First-principles data

According to PET-OMat-S (machine-learned potential), intermetallic Ni7Sn (space group Fm-3m) has a volume of 12 Å³ per atom.

At the DFT (LDA) level, the hafnium titanium selenide Hf3TiSe8 (space group R-3m) shows a density of states within about 0.4 eV of the Fermi level of 0.203 states/eV per atom.

At the DFT (LDA) level, Ag2CuPS4 (space group Aem2) (remark: doubtful: it includes the strain energy of another functional's geometry) shows an energy relative to the I-4 order of 3.138 meV/atom.

According to DFT (PBEsol), intermetallic La4PdPtAl2 (space group Pmm2) has a volume of 26 Å³ per atom.

At the hybrid DFT (HSE06) level, the magnesium tin selenide Mg4SnSe5 (space group R-3m) shows a computed band gap of 1.4 eV.

Measurements on FeTe (P63/mmc) find a = 3.808, c = 5.662 Å (NiAs type). Measurements on FeTe (P4/nmm) find a density of 6.8 g/cm³. According to DFT (r2SCAN), iron(II) telluride (FeTe) (space group P63/mmc) has a density of 7.620 g/cm³, a mean distance to the nearest neighbour of 2.657 Å, a lattice constant a of 4.258 Å, a lattice constant c of 5.092 Å and a mean distance from the Fe site to its 6 nearest neighbours of 2.694 Å.

According to DFT (PBEsol), the praseodymium rhodium silicide PrRhSi (space group P4/nmm) has a net moment of 0.8 μB per atom.

Experiment gives AgCd2GaS4 (Pmn21) a band gap of 2.28 eV (single crystal, 297 K, optical absorption edge). At the SCAN0 level, the silver cadmium gallium sulfide AgCd2GaS4 (space group I-42m) shows a computed band gap of 3.0 eV.

At the DFT (r2SCAN) level, PbSrSTe (space group R3m) shows a bulk modulus of 44 GPa.

According to DFT (r2SCAN), nickel(II) tungstate (NiWO4) (space group P2/c) has a net moment of 0.3 μB per atom.

According to PBEsol+DMFT, intermetallic NbMoPt6 (space group P4/mmm) (-1.5% biaxial strain in the (001) plane, other dimensions held) has a largest lasting moment of a d shell in the paramagnet of 1.084 μB, a largest instantaneous moment of a d shell of 2.076 μB and a mass enhancement of the quasiparticles of 1.429.

At the LDA (VWN) level, intermetallic PuTl3 (space group Pm-3m) shows a density of states within about 0.4 eV of the Fermi level of 1.817 states/eV per atom and a largest spin moment on one atom of 5.238 μB.

According to PET-OMat-S (machine-learned potential), the potassium chromium selenide KCrSe2 (space group R-3m) has a volume of 24 Å³ per atom.

According to DFT (r2SCAN), Ni5Cu3 (space group Cmmm) has an energy of formation of 0.1 eV per atom.

Experiment gives TiFeO3 (R-3) an ordered moment of 4 μB (for Fe, approximate, neutron diffraction). At the DFT (PBEsol) level, the titanium iron oxide TiFeO3 (space group R3c) shows a density of states within about 0.2 eV of the Fermi level of 0.505 states/eV per atom, a spin polarisation near the Fermi level of -99.98 % and a largest spin moment on one atom of 3.595 μB.

At the hybrid DFT (HSE06) level, Cs4Pb2Cl4IBr3 (space group Amm2) shows a computed band gap of 3.3 eV.